Experiment gives CoPO4 (Pnma) an ordered moment of 3.1 μB (for Co, neutron powder diffraction).
Q: What does DFT-LDA give for CoPO4 [P3121]?
A: The electronic DOS in a window of about ±0.4 eV centered on the Fermi energy is 0.459 states/eV per atom, the spin polarization near EF is -90.78 % and the largest local spin magnetic moment μ_spin is 2.862 μB.

Task: estimate the DFT (PBEsol) result for FeCl2 [No. 12] (remark: not the ground state; doubtful).
Answer: electronic DOS in a window of about ±0.4 eV centered on the Fermi energy 0.953 states/eV per atom

Task: estimate the LAK result for TiWCo4 [No. 166].
Answer: electronic DOS in a window of about ±0.4 eV centered on the Fermi energy 0.922 states/eV per atom, spin polarization near EF -19.50 % and largest local spin magnetic moment μ_spin 1.895 μB

Task: estimate the r²SCAN+rVV10 result for WV3Se7Te [No. 156].
Answer: electronic DOS in a window of about ±0.4 eV centered on the Fermi energy 0.215 states/eV per atom, spin polarization near EF -24.16 % and largest local spin magnetic moment μ_spin 1.088 μB